## aluminum gallium phosphide Al5GaP6 (No. 157), +1.6% biaxial strain in the (0001) plane, other dimensions held
GFN1-xTB (tight binding) results
remark: without LO-TO splitting
ω_max(Γ): 359 cm^-1

## aphthitalite (K3NaS2O8)
DFT-PBEsol results
remark: doubtful
hole conductivity effective mass (directional harmonic mean): 4.415 m_e

## Al, at 8 GPa
AM05 results
electronic density of states near the Fermi level (within about 0.2 eV): 0.365 states/eV per atom
mean carrier speed at the Fermi energy: 14.58 10⁵ m/s
direction-averaged Drude plasma frequency: 12.29 eV
orientationally averaged ρλ figure of merit: 5.183 10⁻¹⁶ Ω m²
lab value: Al (Fm-3m) at ambient pressure: plasma energy = 15.1 eV (Drude plasma energy), product of resistivity and mean free path = 7.6 10⁻¹⁶ Ω m² (single crystal, by Fuchs' model, residual resistivity against thickness)

## 2H-WTe2 (P63/mmc)
rVV10 results
remark: doubtful
hole conductivity effective mass (directional harmonic mean): 1.253 m_e

## zirconium tantalum silicide ZrTaSi2 (No. 166)
PET-MAD-S 1.6 (machine-learned potential) results
remark: without LO-TO splitting
ω_max(Γ): 375 cm^-1

## D03 Mn3Ge
PET-OMat-S (machine-learned potential) results
atomic volume: 12 Å³ per atom

## GeSi2O6 (No. 21), +2.25% biaxial strain in the (001) plane
rigid-ion Morse (force field) results
ΔE vs. the undeformed cell: 6.014 meV atom⁻¹
mean in-plane normal stress in the tension-positive convention: 2.855 GPa

## ScGaN2 (R-3m)
DFT (LDA) results
remark: without LO-TO splitting
ω_max(Γ): 657 cm^-1

## Zr-Au compound ZrAu2 (No. 139)
revPBE results
electronic density of states near the Fermi level (within about 0.2 eV): 0.540 states/eV per atom
mean carrier speed at the Fermi energy: 2.400 10⁵ m/s

## lead tin selenide Pb5SnSe6 (No. 10), +0.8% biaxial strain in the (010) plane
DFT (r2SCAN) results
atomic volume: 29 Å³ per atom

## tantalum niobium nitride Ta2NbN3 (No. 187), +1.6% uniaxial strain along [1-100]
MACE-MPA-0 (machine-learned potential) results
atomic volume: 11 Å³ per atom

## B2 HfCo (Pm-3m), at 12 GPa
MS2 results
remark: not the ground state; doubtful
electronic density of states near the Fermi level (within about 0.2 eV): 0.476 states/eV per atom
highest spin magnetic moment among all atomic sites: 1.187 μB

## Hf9Re3FeSb (P63/mmc)
DFT-PBE results
magnetic moment per atom: 0.1 μB/atom

## GaBAsSb (No. 156)
DFT (LDA) results
remark: without LO-TO splitting
ω_max(Γ): 724 cm^-1

## lithium iridium oxide Li2IrO3 (No. 12), +2% uniaxial strain along [001]
DFT-PBEsol results
magnetic moment per atom: 0.2 μB/atom

## AuGaSSe, 2D sheet
DFT-PBE results
remark: doubtful
E_vac − EF: 5.2 eV

## matlockite-type BaFBr (P4/nmm)
HSE06@PBE results
calculated band gap: 6.0 eV
lab value: band gap = 8.3 eV (excitation spectrum threshold)

## HfTa3Se5O3 (No. 25)
DFT-PBE results
remark: doubtful: it includes the strain energy of another functional's geometry
E_form: -1.4 eV atom⁻¹

## TiTaMo2 (P4/mmm)
DFT-PBE results
bulk elastic modulus: 196 GPa

## L10 NiFe (No. 123)
DFT (LDA) results
remark: without LO-TO splitting
ω_max(Γ): 301 cm^-1

## BaSrTi2O6 (Pm), +2.4% biaxial strain in the (100) plane
DFT-PBEsol results
remark: doubtful
min. Sr–1NN distance: 2.670 Å

## Cd2Sb2Te5 (P-3m1), +0.75% uniaxial strain along [11-20]
PBE+D3(BJ) results
remark: doubtful
cell parameter along the c axis: 16.58 Å

## SiWO5 (I4mm)
HSE06@PBE results
calculated lowest direct bandgap: 3.523 eV

## cobalt nickel silicide Co2Ni3Si10 (No. 166)
DFT (LDA) results
E_form: -0.6 eV atom⁻¹

## rock-salt CdTe
DFT (LDA) results
atomic volume: 26 Å³ per atom
lab value: CdTe (F-43m): volume = 34.01 Å³/atom (diffraction)

## In4GaP2As3 (No. 160), -0.5% biaxial strain in the (11-20) plane
DFT-PBEsol results
atomic volume: 26 Å³ per atom

## PrP (Fm-3m)
LAK results
magnetic moment per atom: 1.0 μB/atom

## Pt-Ru-Ga-Al compound PtRu2GaAl2 (No. 65), at 5 GPa
PBE+SOC results
D(EF): 0.214 states/eV per atom

## lead zirconium titanium oxide Pb3Zr2TiO9 (No. 38)
PBE0 results
calculated band gap: 4.7 eV

## SiGe (P-3m1), +3% biaxial strain in the (0001) plane
DFT-PBE results
calculated band gap: 0.0 eV
lab value: Si0.5Ge0.5 (alloy, amorphous): optical gap = 1.45 eV (film, hydrogenated a-Si,Ge:H, about 50 at.% Ge, glow discharge, Tauc plot)

## gallium aluminum nitride Ga2AlN3 (No. 119)
DFT (LDA) results
aggregate shear-wave velocity VS: 4.655 km/s
Debye temperature (elastic): 695.4 K

## WMoSe2Te2 (No. 187), +1.2% biaxial strain in the (0001) plane
r²SCAN+rVV10 results
electron effective mass m*: 0.65 m_e